PuSb (Fm-3m) by r2SCAN+rVV10 => plasma frequency 1.59 eV, rms Fermi velocity 3.48 ×10⁵ m/s, resistivity times mean free path 83.4 ×10⁻¹⁶ Ω m²
Mg4Ag5In (P4/mmm) by r2SCAN => width of hyperbolic range 0.00 eV, mean interband ε2 from 800 to 2500 nm 24
CeNiV2O8 (P-3m1) by r2SCAN+U => electrons per atom (filled shells, Ce 5d) 1.3, band centre from the valence band top (filled shells, Ce 5d) -3.47 eV, electrons per atom (filled shells, Ce 4f) 0.8, band centre from the valence band top (filled shells, Ce 4f) -1.93 eV, electrons per atom (filled shells, Ni 3d) 8.2, band centre from the valence band top (filled shells, Ni 3d) -2.74 eV
C13H14N2O3 (P-1) by r2SCAN+rVV10 => electrons per atom (filled shells, C 2p) 2.7, band centre from the valence band top (filled shells, C 2p) -5.83 eV, electrons per atom (filled shells, H 1s) 0.7, band centre from the valence band top (filled shells, H 1s) -6.27 eV, electrons per atom (filled shells, O 2p) 4.3, band centre from the valence band top (filled shells, O 2p) -5.02 eV
Na2C2 (Immm) by r2SCAN => calculated least direct gap 3.82 eV
CeFe(PO4)2 (P-3) by r2SCAN+U => volume 12.2 Å³ per atom
Ba2AlGe3 (Fmmm) by r2SCAN => wavelength (dip in reflectance) 660 nm, reflectance (dip in reflectance) 32 %
Ca3Ni2Ge8 (Cmmm) by r2SCAN => width of hyperbolic range 0.00 eV, mean interband ε2 from 800 to 2500 nm 28
NaLuPd6O8 (Pm-3) by r2SCAN => states at the Fermi level per eV per atom of its element (Lu 5d) 0.004, states at the Fermi level per eV per atom of its element (Lu 4f) 0.001, states at the Fermi level per eV per atom of its element (Pd 4d) 0.29, states at the Fermi level per eV per atom of its element (O 2p) 0.054
half-Heusler GdPtBi by r2SCAN+rVV10 => largest spin moment within a sphere 7.05 μB [measured: ordered moment = 7.6 μB (half-Heusler (MgAgAs type), for Gd, 0 K, neutron powder diffraction)]
La2Cu5Au5 (Pmmm) by r2SCAN => electrons per atom (filled shells, La 5d) 2.2, band centre from the Fermi level (filled shells, La 5d) -3.16 eV, electrons per atom (filled shells, La 4f) 0.2, band centre from the Fermi level (filled shells, La 4f) -2.90 eV, electrons per atom (filled shells, Cu 3d) 9.8, band centre from the Fermi level (filled shells, Cu 3d) -2.77 eV
AgTa2O6 (P4/mmm) by r2SCAN => mean Bader basin volume (Ag) 16.2 Å³, mean Bader basin volume (Ta) 9.0 Å³, mean Bader basin volume (O) 14.1 Å³
La4SiSb2 (I-42d) by r2SCAN+rVV10 => states at Fermi level with spin-orbit coupling 0.93 per eV per atom
Ta4W3Mo (Pmmm) by r2SCAN => volume 16.8 Å³ per atom
LaGaGe2 (P-3m1) by r2SCAN => mean Bader basin volume (La) 23.5 Å³, mean Bader basin volume (Ga) 19.1 Å³, mean Bader basin volume (Ge) 25.1 Å³
C8H18O4S4 (C2/c) by r2SCAN+rVV10 => volume 9.8 Å³ per atom
Zn2Ni3O8 (P63mc) by HSE06 => calculated band gap 1.84 eV
Zr4VGa3 (I4/mcm) by r2SCAN => quadrupole coupling size (V) 5.35 MHz, highest NQR line (V) 1.15 MHz
Bi2SbTe3 (P-3m1) by r2SCAN+rVV10 => electrons per atom (filled shells, Bi 6s) 1.9, band centre from the Fermi level (filled shells, Bi 6s) -11.07 eV, electrons per atom (filled shells, Bi 6p) 2.9, band centre from the Fermi level (filled shells, Bi 6p) -3.22 eV, electrons per atom (filled shells, Sb 5s) 1.9, band centre from the Fermi level (filled shells, Sb 5s) -9.36 eV
Y2NiPt3Al4 (P-4m2) by r2SCAN => states at the Fermi level per eV per atom of its element (Y 4d) 0.96, states at the Fermi level per eV per atom of its element (Ni 3d) 0.48, states at the Fermi level per eV per atom of its element (Pt 5d) 0.28, states at the Fermi level per eV per atom of its element (Al 3p) 0.61
Tb2Re3Si5 (P4/mnc) by r2SCAN (remark: 4f levels left out) => calculated band gap with spin-orbit coupling 0.00 eV
Ti3BBi (Cmcm) by r2SCAN => unscreened plasma energy of free electrons 3.32 eV, least unscreened plasma energy over polarisations 2.86 eV, lowest plasmon 17.83 eV, sunlight absorbed by an opaque piece 48 %, daylight through a 10 nm film 24 %, width of hyperbolic range 0.00 eV
YCo2Al3 (Cmcm) by r2SCAN => energy of formation -0.44 eV per atom
Y12Pd6In (Im-3) by r2SCAN => field gradient Vzz (In) 0.00 ×10²¹ V/m²